Simulation summary

| Compound | Symmetry | Theory | Theoretical band gap [eV] | measured |
|---|---|---|---|---|
| HfPbF6 | P21/m, no. 11 | hybrid DFT (HSE06) | 7.01 | - |
| (C4H8O2)(Br2) | C2/m, no. 12 | vdW-DF2 | 1.84 | - |
| GeNF | Pca21, no. 29 | r2SCAN+rVV10 | 3.51 | - |
| BaCu2ThTe4 | C2/m | HSEsol | 1.62 | - |
| NaLaW2O8 | I-4 | an optimally tuned hybrid with spin-orbit coupling | 6.52 | NaLaW2O8 (I41/a): optical gap = 4.07 eV (powder, UV absorption spectroscopy) |
| CuLi5O4 | C2/m, no. 12 | hybrid DFT (HSE06) | 1.48 | - |
| K2Pb2BiSb | P3m1 | HSE06 with spin-orbit coupling | 0.00 | - |
| cubic HfPbO3 | - | DD-r2SCANH with spin-orbit coupling | 3.56 | HfPbO3 (perovskite, Pbam): band gap = 3.4 eV (optical measurement) |